First-principles data

formula  symmetry  case  functional  remark  result  experiment
AlGa<sub>4</sub>InNP<sub>5</sub>  Cm  -  PBEsol  doubtful: the gap is so narrow that the bands may be crossed or inverted  calculated smallest direct gap 0.118 eV  -
NbCsI<sub>6</sub>  R-3m  -  r²SCAN  without LO-TO splitting  highest zone-center phonon frequency 180 cm-1  -
Al<sub>4</sub>CuRu  R-3m  -  PET-MAD-S 1.6 (machine-learned potential)  without LO-TO splitting  highest zone-center phonon frequency 317 cm-1  -
BaZrO<sub>3</sub> (barium zirconate)  R-3c  -  HSE06  -  lattice constant a 5.929 Å; lattice constant c 14.52 Å; density 6.231 g/cm³  BaZrO3 (Pm-3m): density 6.26 g/cm³ (pycnometry)
Mg2Si  Fm-3m  -  HSE06  -  calculated smallest direct gap 2.615 eV  smallest direct gap 2.17 eV
MgTiSc<sub>2</sub>N  P4/mmm  -  LDA  -  volume 16 Å³/atom  -
AuO  P4<sub>2</sub>/mmc  -  PBEsol  -  lowest optical phonon at the zone centre (negative if imaginary) 104.1 cm⁻¹  -
alpha-AuO<sub>2</sub>F<sub>6</sub>  -  at p = 2 GPa  r2SCAN+D3(BJ)-ATM  -  volume 12 Å³/atom  AuO2F6 (P-1) at ambient pressure: volume 13.06 Å³/atom (diffraction)
ZnGePAs  R3m  at p = 1 GPa  r²SCAN  -  density of states within about 0.2 eV of the Fermi level 0.042 states/eV per atom  -
Sr2Mg2Pt2Si3Ge  C2  -  HSE03  -  calculated band gap 0.0 eV  -
MgAgAs-type PtTiGe  -  -  PBEsol  -  shear modulus (Hill average) 64.66 GPa; Young's modulus (Hill average) 172.0 GPa; elastic constant C11 224.9 GPa; elastic constant C12 140.0 GPa; elastic constant C44 85.72 GPa; Poisson's ratio (Hill average) 0.330  -
Tl<sub>2</sub>CaO<sub>2</sub>  R-3m  -  HSE06+D3(BJ)  -  volume 18 Å³/atom  -